r2SCAN meta-GGA run on Ca3CuAl3Si2 (P-62m) finished: e-ph resistivity at 300 K (I ∥ ab) = 45.50 μΩ·cm, ρc (phonon-limited, 300 K) = 50.95 μΩ·cm, electron-phonon coupling parameter = 0.292, electron mean free path at 300 K = 10.67 nm
r2SCAN meta-GGA run on TiNiAl2 (P4/mmm) finished: e-ph resistivity at 300 K (I ∥ ab) = 13.41 μΩ·cm, ρc (phonon-limited, 300 K) = 12.97 μΩ·cm, electron-phonon coupling parameter = 0.225, electron mean free path at 300 K = 11.24 nm
GGA-PBEsol run on tetragonal SrAuSi3 (#107) finished: e-ph resistivity at 300 K (I ∥ ab) = 14.96 μΩ·cm, ρc (phonon-limited, 300 K) = 61.32 μΩ·cm, electron-phonon coupling parameter = 0.408, electron mean free path at 300 K = 9.390 nm
r2SCAN meta-GGA run on tetragonal LaNiSiN (#129) finished: e-ph resistivity at 300 K (I ∥ ab) = 16.74 μΩ·cm, ρc (phonon-limited, 300 K) = 43.22 μΩ·cm, electron-phonon coupling parameter = 0.333, electron mean free path at 300 K = 6.767 nm
r2SCAN meta-GGA run on tetragonal RhZn2Ga (#123) finished: e-ph resistivity at 300 K (I ∥ ab) = 22.72 μΩ·cm, ρc (phonon-limited, 300 K) = 20.66 μΩ·cm, electron-phonon coupling parameter = 0.884, electron mean free path at 300 K = 4.008 nm
r2SCAN meta-GGA run on Ti2InC MAX phase finished: e-ph resistivity at 300 K (I ∥ ab) = 8.733 μΩ·cm, ρc (phonon-limited, 300 K) = 42.92 μΩ·cm, electron-phonon coupling parameter = 0.134, electron mean free path at 300 K = 18.10 nm [experiment: resistivity 20 μΩ cm (polycrystal, 295 K), resistivity 20 μΩ cm (300 K)]
r2SCAN meta-GGA run on tetragonal SrCa2Al (#99) finished: e-ph resistivity at 300 K (I ∥ ab) = 36.66 μΩ·cm, ρc (phonon-limited, 300 K) = 29.57 μΩ·cm, electron-phonon coupling parameter = 0.369, electron mean free path at 300 K = 6.932 nm
r2SCAN meta-GGA run on tetragonal LaZnGa3 (#107) finished: e-ph resistivity at 300 K (I ∥ ab) = 18.40 μΩ·cm, ρc (phonon-limited, 300 K) = 47.94 μΩ·cm, electron-phonon coupling parameter = 0.333, electron mean free path at 300 K = 10.78 nm
r2SCAN meta-GGA run on hexagonal Mg2RhAl3 (#194) finished: e-ph resistivity at 300 K (I ∥ ab) = 20.45 μΩ·cm, ρc (phonon-limited, 300 K) = 17.13 μΩ·cm, electron-phonon coupling parameter = 0.399, electron mean free path at 300 K = 8.042 nm
r2SCAN meta-GGA run on trigonal Ta3NbW2C3 (#156) finished: e-ph resistivity at 300 K (I ∥ ab) = 21.52 μΩ·cm, ρc (phonon-limited, 300 K) = 23.30 μΩ·cm, electron-phonon coupling parameter = 0.379, electron mean free path at 300 K = 7.292 nm
GGA-PBEsol run on hexagonal TaIr3 (#194), lattice fixed to that of TaNi3 finished: e-ph resistivity at 300 K (I ∥ ab) = 4.331 μΩ·cm, ρc (phonon-limited, 300 K) = 3.276 μΩ·cm, electron-phonon coupling parameter = 0.148, electron mean free path at 300 K = 32.97 nm
r2SCAN meta-GGA run on hexagonal Ta2Zr2MoP5 (#187) finished: e-ph resistivity at 300 K (I ∥ ab) = 58.38 μΩ·cm, ρc (phonon-limited, 300 K) = 582.4 μΩ·cm, electron-phonon coupling parameter = 0.486, electron mean free path at 300 K = 2.693 nm